Computed values

Formula, Symmetry, System, Method, Remark, Volume [Å³ per atom], observed
TaMo3S4Se4, P3m1, -, GFN1-xTB (tight binding), doubtful: it relaxed to a cell whose proportions differ from the given one's by over 8%, 18.6, -
Zr3VC4, No. 221, -, DFT (r2SCAN), -, 12.1, -
BC8 silicon, -, -, GFN1-xTB (tight binding), -, 20.2, volume 18.26 Å³/atom (diffraction)
CdZrCSe, No. 156, -1% uniaxial strain along [0001], DFT (r2SCAN), -, 22.8, -
Cd2HgS3, P3m1, +2% biaxial strain in the (0001) plane, PET-OMAD-S (machine-learned potential), -, 25.4, -
GeSi2C2Sn, No. 156, +1.6% uniaxial strain along [11-20], DFT-PBEsol, -, 15.5, -
Ag2ZnSnS4, I-42m, +0.75% biaxial strain in the (110) plane, PET-MAD-S 1.6 (machine-learned potential), -, 23.1, -
In2PSb, P4/mmm, -, DFT-PBEsol, -, 24.2, -
zirconium disulfide, No. 164, -, optB88-vdW, -, 22.8, -
Ge2SbInTe5, No. 156, -, rVV10, -, 31.3, -
CrCoAs, No. 129, +3% biaxial strain in the (001) plane, DFT (LDA), -, 12.5, -
NaCl-type lutetium monosulfide, -, -, PW91, -, 19.6, volume 19.21 Å³/atom (diffraction)